Calculated properties

vdW-DF-cx run on orthorhombic stannous sulfide (space group No. 62) finished: a-axis lattice constant = 11.142 Å, lattice constant b = 3.998 Å, unit-cell edge length c = 4.253 Å; vs experimental value: a = 11.4, b = 4.091, c = 4.21 Å (diffraction, on the paper's own axes)
vdW-DF3-opt2 run on mercury monochloride (space group No. 139) finished: V/N = 27.4 A^3/atom; vs experimental value: volume = 27.35 Å³/atom (diffraction)
B3LYP run on ceria (ceric oxide) finished: static ε_r = 29.0; vs experimental value: static permittivity = 23 (microwave dielectric resonator)
r²SCAN0 run on marcasite-type iron diselenide finished: bulk modulus K = 100 GPa; vs experimental value: bulk modulus = 114.1 GPa (marcasite, single crystal, 298 K, third-order Birch-Murnaghan fit, K0' fixed at 4.6, single-crystal X-ray diffraction)
LC-ωPBE run on O12 Rb2 Se4 Zn3 (space group No. 14), on the r2SCAN structure finished: calculated band gap = 11.07 eV
RPBE run on rock-salt europium monoselenide (remark: the same as without the splitting, since it is a metal in RPBE) finished: highest vibrational frequency at Γ including longitudinal-transverse optical splitting = 119 cm⁻¹; vs experimental value: zone-centre LO phonon = 176 cm⁻¹ (cubic, 4.2 K, Raman scattering)
PBEsol run on Tl2O3 (space group Ia-3) finished: V/N = 14.9 A^3/atom; vs experimental value: volume = 14.61 Å³/atom (diffraction)
vdW-DF2 run on antifluorite dilithium telluride finished: V/N = 24.3 A^3/atom; vs experimental value: volume = 22.93 Å³/atom (diffraction)
optB86b-vdW run on A15 Mo3Ga (space group No. 223) finished: V/N = 15.1 A^3/atom; vs experimental value: volume = 15.06 Å³/atom (30 K, diffraction)
AM05 run on L21 Ni2VSn finished: enthalpy of formation = -0.16 eV per atom
revPBE run on cobaltous carbonate (space group No. 167) finished: enthalpy of formation = -0.97 eV per atom; vs experimental value: formation enthalpy = -713 kJ/mol (298 K)
PBE run on Au2 V1 (space group No. 63) finished: μ_spin(V) = 1.93 μB
vdW-DF-cx run on PrAlO3 (space group R-3c) finished: bulk modulus K = 199 GPa
r²SCAN0 run on cubic diamond (carbon) finished: calculated band gap = 6.20 eV; vs experimental value: band gap = 5.4 eV (diamond, 298 K)
r²SCAN+D4 run on B1 sodium iodide finished: enthalpy of formation = -1.48 eV per atom; vs experimental value: formation enthalpy = -287.7 kJ/mol (compiled standard enthalpy)
PBE run on 2-manganese tetraphosphide finished: V/N = 14.7 A^3/atom; vs experimental value: volume = 14.61 Å³/atom (diffraction)